First-principles data

## Cu3 Pt1(1 1 1) surface (No. 221), 4.2 Å film
DFT (r2SCAN) results
mean distance to the closest neighbouring atom: 2.542 Å
slab thickness between the outermost nuclei: 2.138 Å
shortest interatomic distance d_min: 2.534 Å

## N1 Zr4, (110)-cut slab, about 11 Å thick, with Ti for the outermost Zr
DFT-PBEsol results
D(E) averaged from about 0.2 eV below to about 0.2 eV above E_F: 1.029 states/eV per atom
spin polarisation near the Fermi level: 15.41 %
largest local magnetic moment (spin contribution): 0.541 μ_B

## orthorhombic SZO (No. 62), Pb_Zr center, 1 in 8
hybrid DFT (HSE06) results
calculated widest gap in the density of states around E_F: 4.412 eV
calculated energy of the lowest unoccupied state relative to the highest occupied state: 4.412 eV

## Nb2 Sn3 Zr3 (No. 193)
DFT (LDA) results
D(E) averaged from about 0.4 eV below to about 0.4 eV above E_F: 0.731 states/eV per atom

## Mg1 Sc3 Se8 Y3 (No. 166), neutral V_Y center, 30-atom cell
hybrid DFT (HSE06) results
D(E) averaged from about 0.4 eV below to about 0.4 eV above E_F: 0.227 states/eV per atom

## Au4 Ti1 (No. 12), In_Au center, 1 in 24
r2SCAN+SOC results
remark: doubtful: it includes the strain energy of another functional's geometry
energy of substitution: 0.72 eV

## Cl1 Cr2 I1 Se2 (No. 25)
MS-B86bl results
remark: doubtful
electron effective mass m*: 0.57 m₀

## Al2 La1 Sc1 (No. 225), Ti_Sc center, 1 in 8
PET-OMat-S (machine-learned potential) results
energy of substitution: 0.87 eV

## B1 Li1 Mg1 N2(1 0 0) surface (No. 119), 15.1 Å film
DFT (r2SCAN) results
IP: 4.96 eV

## Mg5 Zn4(1 0 0) surface (No. 139), 13.1 Å film
hybrid DFT (HSE06) results
D(E) averaged from about 0.2 eV below to about 0.2 eV above E_F: 0.354 states/eV per atom

## pyrite-type platinum pernitride, Ta_Pt center, 1 in 8
SCAN results
net spin magnetization integrated over the cell: 1 μ_B
largest local magnetic moment (spin contribution): 0.604 μ_B

## Ag4 Al3 (No. 160)
PET-OMAD-S (machine-learned potential) results
E_form: -0.05 eV per atom

## In2 Ir1(1 0 1) surface (No. 140), 12.8 Å film
DFT (LDA) results
work function φ: 4.52 eV

## As1 Ba1 Rh2 Sn1 (No. 107)
BEEF-vdW results
D(E) averaged from about 0.4 eV below to about 0.4 eV above E_F: 0.522 states/eV per atom

## Ba2 In1 Zn1(1 1 0) surface (No. 225), 8.7 Å film
DFT-PBEsol results
work function φ: 2.81 eV

## fluorite-type PtAl2 (Fm-3m), In substituting for Pt, 1 in 16
hybrid DFT (HSE06) results
D(E) averaged from about 0.4 eV below to about 0.4 eV above E_F: 0.307 states/eV per atom

## Al7 P4 Sb3 (No. 146), S_Sb center, 1 in 12
hybrid DFT (HSE06) results
calculated widest gap in the density of states around E_F: 1.751 eV
calculated energy of the lowest unoccupied state relative to the highest occupied state: 0.000 eV

## C1 P1 Zr3(1 0 0) surface (No. 63), 5.2 Å film
DFT (r2SCAN) results
D(E) averaged from about 0.2 eV below to about 0.2 eV above E_F: 0.728 states/eV per atom

## As1 Ga2 Sb1 (No. 12)
DFT (r2SCAN) results
unit cell dimension c: 7.017 Å
density: 6.570 g/cc
mean distance to the closest neighbouring atom: 2.710 Å
mean interatomic distance between arsenic and its 6 nearest neighbouring atoms: 2.652 Å

## Ag3 Rb1 Se2 (No. 164)
SG4 results
V/N: 30.3 Å3/atom
experiment: Ag3 Rb1 Se2 (C2/m): volume 24.75 Å³/atom (diffraction)

## C5 Ge2 Si7 (No. 44), Sn_Ge center, 1 in 4
hybrid DFT (HSE06) results
energy of substitution: 0.99 eV

## Cd2SnO4 (cadmium orthostannate) (No. 55), Be_Sn center, 1 in 4
r2SCAN0 results
remark: doubtful
calculated widest gap in the density of states around E_F: 2.205 eV

## Pd1 Se2 Zr6, (10-10)-cut slab, about 13 Å thick (on the ordered crystal's own axes), with Hf for the outermost Zr
hybrid DFT (HSE06) results
work function φ: 3.75 eV

## Ca1 La1 S2(1 1 0) surface (No. 123), 11.5 Å film
hybrid DFT (HSE06) results
work function φ: 1.75 eV

## F6 Mg1 Na1 Rb2 (No. 225), Sc_Mg center, 1 in 4
DFT (r2SCAN) results
remark: doubtful
energy of substitution: -6.44 eV

## Ge3 Mo1 Si1 W1 (No. 38)
DFT (r2SCAN) results
lattice parameter along the a axis: 4.657 Å
unit-cell parameter b: 4.663 Å
unit cell dimension c: 8.092 Å
density: 9.935 g/cc
mean distance to the closest neighbouring atom: 2.638 Å
mean interatomic distance between tungsten and its 10 nearest neighbouring atoms: 2.685 Å

## Cu3Ge (copper germanide) (No. 221), (3 1 1) surface plane, 5.5 Å film
DFT (LDA) results
remark: doubtful: it includes the strain energy of another functional's geometry
surface energy σ: 1.50 J m⁻²

## chalcopyrite magnesium germanium phosphide
GW (G0W0@HSE06) results
calculated widest gap in the density of states around E_F: 2.013 eV
calculated energy of the lowest unoccupied state relative to the highest occupied state: 2.013 eV
experiment: MgGeP2 (sphalerite, F-43m): band gap 2.0 eV

## Au3 Cu1(1 0 0) surface (No. 139), 4.0 Å film
HSE12s results
calculated E_gap: 0.00 eV
experiment: bulk Au3 Cu1 (ordered L1_2, Pm-3m): band gap 0 eV (metallic, no gap)

## Cs2 Pb1 Sn2 Te4(0 1 0) surface (No. 12), 4.4 Å film
hybrid DFT (HSE06) results
calculated E_gap: 1.37 eV

## LaZnSi (P63/mmc)
HSE12s results
D(E) averaged from about 0.4 eV below to about 0.4 eV above E_F: 0.512 states/eV per atom

## KCuO2 (potassium cuprate(III)) (No. 63), (1 0 0) surface plane, 4.5 Å film
r2SCAN+D3(BJ)-ATM results
surface energy σ: 0.31 J m⁻²